Simulation summary

* antifluorite beryllium carbide: HSE06@PBE computed smallest valence-to-conduction band gap at the same k-point 5.092 eV
* Y₂MgSe₄ (space group #156), at a pressure of 1.5 GPa: r2SCAN computed smallest valence-to-conduction band gap at the same k-point 0.833 eV
* ordered InSe₀.₇₅S₀.₂₅ (space group #156), -1% (0001) biaxial strain: HSE06 computed smallest valence-to-conduction band gap at the same k-point 1.371 eV
* Ba₂ScTaO₆ (space group #25), +3% uniaxial deformation along [100], cell otherwise fixed: B3LYP computed smallest valence-to-conduction band gap at the same k-point 3.168 eV [lab value: unstrained Ba2ScTaO6 (Fm-3m): band gap = 4.66 eV (powder, diffuse reflectance)]
* ordered In₀.₅Al₁.₅O₃ (space group #8), +1% (001) biaxial strain: HSE06@PBE computed smallest valence-to-conduction band gap at the same k-point 4.912 eV
* ordered ZnTe₀.₂₅Se₀.₇₅ (space group #215): PBEsol+D3 computed smallest valence-to-conduction band gap at the same k-point 1.233 eV
* HfSnO₄ (space group #65), +2.4% (001) biaxial strain: PBE0@PBE computed smallest valence-to-conduction band gap at the same k-point 4.689 eV
* cesium silver indium chloride double perovskite (space group #225), -1% [111] uniaxial strain: LDA computed smallest valence-to-conduction band gap at the same k-point 0.639 eV
* GeSc₂Se₂Te₂ (space group #119), +1.5% (001) biaxial strain: optB88-vdW computed smallest valence-to-conduction band gap at the same k-point 0.358 eV
* CsPbI3 (space group P4/mbm), -3% biaxial strain in the (001) plane: B3LYP computed smallest valence-to-conduction band gap at the same k-point 2.199 eV
* ordered Ge₁.₅Si₁.₅N₄ (space group #5), -2% [001] uniaxial strain: HSE06@PBE computed smallest valence-to-conduction band gap at the same k-point 4.600 eV
* ordered Mg₀.₆Zn₀.₄O (space group #166), -3% [1-100] uniaxial strain: r2SCAN computed smallest valence-to-conduction band gap at the same k-point 3.083 eV
* NaLiTe2 (space group P63/mmc), at 1.5 GPa: HSE06 computed smallest valence-to-conduction band gap at the same k-point 0.524 eV
* Al₃B₃N₅P (space group #156): HSE06 (remark: doubtful: the cell's symmetry or starting geometry may have kept it from a lower structure) computed smallest valence-to-conduction band gap at the same k-point 1.624 eV
* hexagonal diamond Si (space group P63/mmc), +0.5% biaxial strain in the (10-10) plane: GW (G0W0@LDA) computed smallest valence-to-conduction band gap at the same k-point 1.526 eV [lab value: unstrained Si (diamond, Fd-3m): smallest direct gap = 3.4 eV (approximate)]
* KScSn₂O₆ (space group #38): PBEsol computed smallest valence-to-conduction band gap at the same k-point 2.196 eV